MgAl2S4 (Fd-3m) by DFT (PBEsol) → volume 18.7 Å3/atom; vs expt.: MgAl2S4 (Pnma): volume 19.10 Å³/atom (diffraction)
MoO3, sheet, +0.8% biaxial strain in its plane by TPSS → valence band maximum below the vacuum level 8.62 eV
PbSiCSn (Cm) by DFT (PBEsol) (remark: doubtful: the cell's symmetry or starting geometry may have kept it from a lower structure) → volume 20.7 Å3/atom
hexagonal close-packed Zn, uniaxial [0001] strain of +2% by DFT (PBEsol) (remark: doubtful) → average Fermi velocity 14.90 10⁵ m/s, strain energy Es 1.631 meV per atom
SnSi2O6 (C222), uniaxial [010] strain of +2% by DFT (PBE) → volume 16.6 Å3/atom
CdZn2O3 (Imm2) by DFT (PBE) → volume 13.8 Å3/atom
rock salt ZnO (Fm-3m) by DFT (PBE) → static dielectric constant ε0 30.3; vs expt.: ZnO (P63mc): static permittivity 8.33
ScCrGa2 (Pmmm), at the lattice parameters of ScNbGa2 by DFT (PBEsol) → magnetic moment 0.63 Bohr magnetons per atom
In3AlB2N6 (Cm), P = 2.5 GPa by r2SCAN meta-GGA → volume 11.0 Å3/atom
ordered Hf0.75Zr0.25O2 (P-42m) by DFT (PBEsol) → a-axis lattice constant 5.036 Å, cell length c 5.142 Å, ρ 9.610 g/cc, average nearest-neighbor distance ⟨dNN⟩ 2.057 Å, maximum first-shell O–neighbour separation r_max 2.083 Å
AuCuBr2 (P-4m2) by PBE+D4 → frequency of the lowest Γ-point optical mode (negative values denote imaginary frequencies) -70.34 cm-1
ZnPbO2 (P4mm), uniaxial [110] strain of -0.8% by rev-vdW-DF2 → average transverse strain 0.407 %
W3Mn3B4 (Amm2), +2% uniaxial strain along [001] by MACE-MPA-0 (machine-learned potential) → strain energy Es 3.532 meV per atom, uniaxial stress (+ tensile, − compressive) 5.578 GPa
SiGeP2O (P21), +0.5% biaxial strain in the (010) plane by HSE06@PBE → theoretical E_gap 2.02 eV
Ti2Nb3CrN6 (P3m1) by LAK → magnetic moment 0.20 Bohr magnetons per atom
ZrO2 (P42/nmc) by SevenNet-l3i5 (machine-learned potential) (remark: without LO-TO splitting) → ω_max(Γ) 637 cm-1; vs expt.: highest zone-centre phonon 648 cm⁻¹ (tetragonal, powder, Raman spectroscopy)
Cd3Zn3TeS2Se3 (P31m) by DFT (PBE) → B0 50 GPa
TaWMo2Se8 (P3m1), (0001) biaxial strain, ε = -1% by optB88-vdW → DOS near EF (about ±0.4 eV) 0.205 states/eV per atom
ZrS2 (P42/nmc) by SevenNet-0+D3(BJ) (machine-learned potential) (remark: doubtful) → volume 20.1 Å3/atom
CaTi2S4 (C2/m) by GFN1-xTB (tight binding) (remark: doubtful: it relaxed to a cell whose proportions differ from the given one's by over 8%) → theoretical E_gap 0.00 eV
SiSe2 (C2), +2% equibiaxial strain in (001), other strain components zero by DFT (PBE) → theoretical min. direct gap 1.478 eV
TiN, (001) biaxial strain, ε = -4.5% by r2SCAN meta-GGA → volume 8.9 Å3/atom; vs expt.: unstrained TiN (Fm-3m): volume 9.49 Å³/atom (diffraction)
ordered Al0.75Ga0.25As (P-43m), (111) biaxial strain, ε = +1.5% by PBEsol+D3(BJ) → theoretical min. direct gap 0.819 eV; vs expt.: unstrained Al0.75Ga0.25As (alloy, F-43m): smallest direct gap 2.42 eV (300 K, Schottky barrier photoresponse)
InI (Cmcm) by DFT (PBEsol) (remark: without LO-TO splitting) → ω_max(Γ) 88 cm-1